Formula	Symmetry	System	Functional	Remark	Result	expt.
N2RbV	Fd-3m, no. 227	-	DFT (PBEsol)	-	Poisson's ratio (Voigt–Reuss–Hill average) 0.348; speed of sound (longitudinal, polycrystalline) 6.394 km s⁻¹; aggregate shear-wave velocity VS 3.083 km s⁻¹; θD from elastic constants 398.0 K	-
Mg3N4W	C2/m, no. 12	-0.5% biaxial strain parallel to (001)	r2SCAN meta-GGA	-	V/N 12 Å3/atom	-
Ag2CoCs2MgS4	C222, no. 21	-	HSE06 hybrid DFT	-	calculated band gap 2.9 eV	-
Mo2Nb2S7Se	P3m1, no. 156	-	GFN1-xTB (tight binding)	doubtful: it relaxed to a cell whose proportions differ from the given one's by over 8%	V/N 17 Å3/atom	-
Ge4Nb4TaTi	P4/m, no. 83	+1.5% biaxial strain parallel to (110)	PET-MAD-S 1.6 (machine-learned potential)	-	E_strained − E_unstrained 6.641 meV atom⁻¹; average in-plane stress (σxx + σyy)/2 (tensile > 0) 4.205 GPa	-
CoSb2O6	P-31m	-	N12	doubtful	electron effective mass 6.87 m_0	-
InGa2TeSe2	P3m1	-	PET-OMAD-S+D3(BJ) (machine-learned potential)	-	V/N 26 Å3/atom	-
GaGeSc	Cmcm, no. 63	-	PET-OMat-S (machine-learned potential)	-	V/N 19 Å3/atom	-
AlBaInPo4	P4_222, no. 93	-	DFT (PBEsol)	-	photon energy at which the absorption coefficient reaches 10 μm⁻¹ 1.523 eV; reflectance at 589 nm 39.69 %; 589 nm refractive index 3.555; optical constant k at λ = 589 nm 1.682; 193 nm refractive index 0.979; optical constant k at λ = 193 nm 2.077	-
SeV	Cmcm, no. 63	-	LDA+U	-	total magnetic moment per atom 0.0 μB per atom	-
Au10Co2InSn3	Cm, no. 8	non-spin-polarized	TM	doubtful: it includes the strain energy of another functional's geometry	E − E(FM start) 185.0 meV per Co atom	-
BaRhO6I	P312	-	HSE06 hybrid DFT	doubtful: two programs disagree under PBEsol	unit cell dimension a 5.207 angstrom; mean nearest-neighbour distance 1.988 angstrom	-
O5TiW	Pmc2_1, no. 26	-	PET-OMAD-S (machine-learned potential)	-	V/N 16 Å3/atom	-
B3InN4	Amm2, no. 38	-0.75% biaxial strain parallel to (010)	r2SCAN meta-GGA	-	calculated minimum direct band gap 0.889 eV	-
SrZnO2	P4/mmm	-	optB88-vdW	-	V/N 14 Å3/atom	SrZnO2 (Pnma): volume = 13.90 Å³/atom (diffraction)
Al2Ru	P4/mmm, no. 123	-	r2SCAN meta-GGA	-	DOS near EF (about ±0.4 eV) 0.369 states/eV per atom	-
AsBiS	Pnma, no. 62	-	DFT (PBEsol)	-	DOS near EF (about ±0.4 eV) 0.120 states/eV per atom	-
HgMg3N2O	P4/mmm, no. 123	-	CHGNet 0.3.0 (machine-learned potential)	-	lowest zone-center optical phonon frequency (negative if imaginary) 89.57 cm^-1	-
AuCdSc	P-62m, no. 189	keeping the MgScAu lattice	r2SCAN meta-GGA	-	calculated band gap 0.0 eV	-
Sc3Te4	C2/m	-	rMS-RPBEl	-	DOS near EF (about ±0.2 eV) 0.489 states/eV per atom	-
C2Sn3	I-4m2, no. 119	-	DFT (PBEsol)	-	ΔEf 0.9 eV atom⁻¹	-
Be3Cd2Se5	I-4m2, no. 119	-	HSE06 hybrid DFT	-	V/N 21 Å3/atom	-
FeO3Y	R-3c, no. 167	-	r2SCAN meta-GGA	-	mass density 5.631 g/cm^3; mean nearest-neighbour distance 2.040 angstrom; unit cell dimension a 5.504 angstrom; c 13.00 angstrom; average distance from the Y site to its 3 nearest neighbors 2.203 angstrom	FeO3Y (perovskite, Pnma): density = 5.667 g/cm³ (from unit-cell volume)
TaMo2Se2Te4	P3m1	-	r²SCAN+rVV10	-	V/N 25 Å3/atom	-
Mg2O8V3	C2/m, no. 12	-	HSE06 hybrid DFT	-	total magnetic moment per atom 0.1 μB per atom	-
Pt7Zr	Fm-3m, no. 225	-	DFT (PBEsol)	-	DOS near EF (about ±0.2 eV) 1.012 states/eV per atom	-
Fe2NiO6Ti	R3, no. 146	-	DFT (PBEsol)	-	lowest zone-center optical phonon frequency (negative if imaginary) 150.9 cm^-1	-
V	Im-3m	-1% biaxial strain in the (111) plane	PBEsol+DMFT	-	calculated band gap 0.0 eV	unstrained V (Im-3m): band gap = 0 eV (a metal, no gap)
C4H10NO5Re	Pca2_1, no. 29	at 1.5 gigapascals	r²SCAN+D3(BJ)	-	V/N 9 Å3/atom	C4H10NO5Re (Pca21) at ambient pressure: volume = 9.40 Å³/atom (100 K, diffraction)
Ge2SiSnTe8	P-4, no. 81	-	DFT (PBEsol)	-	V/N 33 Å3/atom	-
Br2I4Sn3	P-3m1, no. 164	at 2 gigapascals	r²SCAN+rVV10	-	V/N 35 Å3/atom	-
La4PTe2O	P2/m	-	BEEF-vdW	doubtful: it includes the strain energy of another functional's geometry	ΔEf -1.8 eV atom⁻¹	-